Computed values

CdS in P6_3mc, hexagonal, constrained to the CdSe lattice
functional: HSE06@PBE
calculated bandgap: 1.84 eV
observed: unstrained CdS (wurtzite, P63mc): band gap 2.42 eV (at Γ)

MoNi in P4/mmm, tetragonal, biaxial ε_∥ = -0.8%, (001) plane
functional: rSCAN
calculated bandgap: 0.00 eV

AlSn in P3m1, trigonal
functional: rSCAN
calculated bandgap: 0.00 eV

CdGeAs4P2 in P-6m2, at 6 GPa
functional: PBE+D3(BJ)
calculated bandgap: 0.00 eV

GeGa2Sb2Te7 in P3m1, trigonal
functional: r2SCAN+rVV10
calculated bandgap: 0.00 eV

1T-PtS2 in P-3m1, -1.2% biaxial strain in the (0001) plane
functional: HSE06@PBE
calculated bandgap: 0.87 eV
observed: unstrained PtS2 (P-3m1): band gap 0.7 eV (powder, quoted from Hulliger)

BaCaTi2O6 in P4/mmm, tetragonal, sheared by +3.6% between the [110] and [001] axes
functional: r2SCAN+D3(BJ)-ATM
calculated bandgap: 2.21 eV

TaVS2 in R-3m, rhombohedral
functional: TPSS
calculated bandgap: 0.00 eV

ilmenite TiFeO3, sheared by +6.75% between the [1-100] and [0001] axes
functional: PBEsol
calculated bandgap: 0.00 eV

LaNbO4 in P-4m2, tetragonal
functional: revPBE
calculated bandgap: 1.40 eV
observed: LaNbO4 (C2/c): optical gap 4.35 eV (from a fit that allows for excitons, at an unstated temperature, by diffuse reflectance, on a powder)

InVO4 in Cmmm, orthorhombic, constrained to the FeVO4 lattice
functional: PBEsol
calculated bandgap: 0.84 eV

Ba5P4 in Pnma, orthorhombic, uniaxial strain ∥ [001]: -0.8%
functional: PBEsol
calculated bandgap: 0.81 eV